Calculated properties

Cs2CoCl6 in Fm-3m by PBEsol => single-crystal elastic constant C44 7.10 GPa, maximum zone-centre vibrational frequency of the computational cell 334.1 cm^-1, maximum site-projected spin moment 0.813 μB, isotropic Poisson ratio (VRH) 0.294, polycrystalline longitudinal sound velocity 2.358 km/s, transverse elastic wave velocity in the polycrystal 1.274 km/s
Sc3AgAl2 in P4/mmm, constrained to the Sc3CuAl2 lattice by HISS => DOS near EF (about ±0.2 eV) 0.435 states/eV per atom
ScAl3C3 in P63/mmc by r2SCAN0 => calculated bandgap energy 1.6 eV
Cu2CdSnTe3S in Cm by PBEsol => Hill shear modulus 20.74 GPa, Hill-averaged Young's modulus 55.34 GPa, maximum zone-centre vibrational frequency of the computational cell 287.4 cm^-1, formation energy referenced to the I-42m phases of Cu2CdSnTe4 and Cu2CdSnS4 16.63 meV/atom, isotropic Poisson ratio (VRH) 0.334, polycrystalline longitudinal sound velocity 3.744 km/s
vanadium diselenide in R3m, at 2 GPa by rVV10 => DOS near EF (about ±0.2 eV) 0.434 states/eV per atom, average band velocity magnitude at EF 1.815 10⁵ m/s, spin polarisation in the vicinity of the Fermi level -63.28 %, maximum site-projected spin moment 0.874 μB
ordered NaBeP0.5As0.5 in P-6m2 by mTASK => effective mass of electrons 0.63 m0
ordered Ta0.5Nb0.5W in Immm by HSEsol => atomic volume 16 Å^3/atom
Ca2RhSi in Amm2 by rev-vdW-DF2 => DOS near EF (about ±0.2 eV) 0.582 states/eV per atom, average band velocity magnitude at EF 3.647 10⁵ m/s
ordered Cd0.25Hg0.75Te in R3m, at 0.5 GPa by LDA => lowest zone-centre optic mode frequency (negative when imaginary) 18.09 cm^-1
ordered Cs0.5Rb0.5Br2 in C2/m by SG4 => transverse elastic wave velocity in the polycrystal 0.917 km/s, θD from the mean sound velocity 87.02 K
TlAgSe in P4/nmm by HSE06 => atomic volume 27 Å^3/atom; vs measured: TlAgSe (Pnma): volume = 25.11 Å³/atom (diffraction)
ordered Ba0.2Sr0.2Ca0.6O in Cm by PBEsol (remark: doubtful) => directionally averaged hole effective mass (harmonic mean) 0.878 m0
RbIF2 in P63/mmc by HSE06 => formation energy -1.9 eV/atom
Ti5VC3 in P31m by RPA@r2SCAN => formation energy -0.6 eV/atom
chalcopyrite magnesium silicon phosphide, uniaxially strained by -2% along [110] by AM05 => atomic volume 21 Å^3/atom; vs measured: unstrained MgSiP2 (I-42d): volume = 20.65 Å³/atom (diffraction)
Tl3NbO4 in Imm2, at 4 GPa by r2SCAN => lowest zone-centre optic mode frequency (negative when imaginary) 38.71 cm^-1, average electronic part of the relative permittivity 5.511, zero-frequency electronic refractive index (directional average) 2.348
NbAgCu4 in F-43m by HSE06 => K0 149 GPa
YSc3O8 in Cm, +0.8% biaxial strain in the (010) plane by r2SCAN (remark: without LO-TO splitting) => maximum zone-center phonon frequency (no LO-TO splitting) 946 cm^-1
MAX-phase niobium gallium carbide by HISS => calculated bandgap energy 0.0 eV
ordered Ga0.875Al0.125As0.875P0.125 in R3m by r2SCAN => formation energy -0.5 eV/atom
AlB3P2Sb2 in Cmm2 by PBEsol => lowest zone-centre optic mode frequency (negative when imaginary) 97.96 cm^-1
Mg3PBr3 in Pm by vdW-DF2 => Hill shear modulus 9.57 GPa, Hill-averaged Young's modulus 24.79 GPa, isotropic Poisson ratio (VRH) 0.296, polycrystalline longitudinal sound velocity 3.543 km/s, transverse elastic wave velocity in the polycrystal 1.908 km/s
Zn3SSeTe in Imm2 by PET-OMat-S (machine-learned potential) => formation energy -0.6 eV/atom
BaSr2O3 in Cmcm by r2SCAN => Sr–neighbour distance averaged over the 6 closest atoms 2.598 Å
ordered RaSr0.5Ca0.5Br4 in C2/m by PBEsol => formation energy -2.3 eV/atom
monteponite (cadmium(II) oxide), (001) plane strained biaxially by +0.8% by HSE06 => calculated minimum direct band gap 2.197 eV, strain-induced change in total energy 0.986 meV/atom, mean in-plane stress σ∥ (positive = tensile) 1.492 GPa; vs measured: unstrained CdO (rock salt, Fm-3m): smallest direct gap = 2.3 eV
ordered Cs2MgSn0.5Si0.5 in Amm2 by HSE06 => lowest zone-centre optic mode frequency (negative when imaginary) 31.93 cm^-1
BaRh2Si in R-3m by r2SCAN+rVV10 => DOS near EF (about ±0.2 eV) 0.407 states/eV per atom, average band velocity magnitude at EF 4.662 10⁵ m/s
h-boron nitride, applied [1-100]–[0001] shear of +3% by GFN1-xTB (tight binding) => lowest zone-centre optic mode frequency (negative when imaginary) 11.18 cm^-1
eta-Ti3N2 by PBEsol => lowest zone-centre optic mode frequency (negative when imaginary) 126.4 cm^-1
NiPt5Cu4Ga2 in C2/m by HSE06 => atomic volume 13 Å^3/atom
Ruddlesden-Popper barium orthostannate in I4/mmm, uniaxially strained by -1% along [110] by r2SCAN => strain-induced change in total energy 0.848 meV/atom, longitudinal stress in uniaxial tension (+) or compression (−) -1.669 GPa